DFT results

GeSiO4 (space group P-421m), (001) surface, 5.6 Å film | PBE+D3 | calculated minimum direct band gap: 2.970 eV
SiO₂ (space group #46), N_O defect (site 3 of 3), x_N = 4.17% | GGA-PBEsol | cell length a: 9.924 Å | b: 8.572 Å | c-axis lattice parameter: 5.116 Å | avg. dopant–NN distance (2 neighbors): 1.699 Å | change in cell volume per atom: 0.466 %
AlCl₃ (space group #12) | PBE+D3(BJ) | E_form: -1.66 eV per atom [experimental value: formation enthalpy = -704.2 kJ/mol, or -1.825 eV/atom (298.15 K)]
SnSi3O8 (space group C2/m) | HSE06@PBE | calculated bandgap: 5.47 eV
bcc Fe (space group #229), (001) facet, t_film = 8.5 Å | GGA-PBE | specific surface energy: 2.54 J m-2 [experimental value: Fe (δ, Im-3m): mean surface energy = 1.91 J/m² (at melting point, in argon, zero creep)]
CeFeCoGe₂ (space group #119), (100) facet, t_film = 4.0 Å | GGA-PBE (remark: doubtful) | N(E) within ~0.2 eV of E_F: 0.979 states/eV per atom
Ga13C2 (space group R-3m), neutral C vacancy, 30-atom cell | GGA-PBEsol | N(E) within ~0.4 eV of E_F: 0.283 states/eV per atom
rock-salt LaSe, (110) facet, t_film = 8.5 Å | GGA-PBE | N(E) within ~0.2 eV of E_F: 0.574 states/eV per atom
rutile TiO₂ (space group #136), (001) facet, t_film = 11.7 Å | DFT-LDA | specific surface energy: 1.56 J m-2 [experimental value: TiO2 (rutile, P42/mnm): mean surface energy = 2.2 J/m² (surface enthalpy)]
chalcopyrite CuAlS2 (space group I-42d) | GGA-PBE | atomic volume: 18.8 Å³/atom [experimental value: volume = 18.57 Å³/atom (diffraction)]
SnGe₂C₃ (space group #44), (010) facet, H-passivated thin film, t = 20.0 Å | GGA-PBEsol | film thickness t between the outermost non-hydrogen atom centers: 18.47 Å | smallest separation between two non-hydrogen atoms: 1.957 Å
LiCrPBr (space group #156), S_Br defect, 1/9 substitution | GGA-PBEsol | total spin moment m_s of the cell: 26 μ_B | largest single-site spin moment (m_max): 2.901 μ_B
PbZrSe₂S (space group #8) | rev-vdW-DF2 | atomic volume: 26.6 Å³/atom
InSb (space group P4/nmm), sheet, 2 layers | GGA-PBE (remark: doubtful: the k-mesh, or the interpolation on it, may be too coarse) | N(E) within ~0.2 eV of E_F: 0.127 states/eV per atom
ordered Al₀.₅Ga₀.₅Sb (space group #8) | GGA-PBEsol | atomic volume: 28.9 Å³/atom
Ta₂O₅ (space group #65), (010) facet, t_film = 13.0 Å | WC | ionization energy: 5.63 eV